Computed values

With PET-OMat-S (machine-learned potential), we obtain for strontium titanium oxide (SrTiO3) [Pm-3m, #221] (keeping the SrMnO3 lattice) a shear modulus (Hill average) of 122.2 GPa, a Young's modulus (Hill average) of 306.8 GPa, an elastic constant C11 of 385.7 GPa, an elastic constant C12 of 120.0 GPa, an elastic constant C44 of 115.6 GPa and a Poisson's ratio (Hill average) of 0.255. In the lab, unstrained SrTiO3 (Pm-3m) shows a shear modulus of 116.8 GPa, a Young's modulus of 285 GPa, a C12 of 102.7 GPa (single crystal, 300 K) and a Poisson's ratio of 0.23. In the lab, unstrained SrTiO3 (cubic perovskite, Pm-3m) shows a C11 of 322 GPa (resonant ultrasound spectroscopy). In the lab, unstrained SrTiO3 (cubic, Pm-3m) shows a C44 of 121.5 GPa (single crystal, 298 K, adiabatic).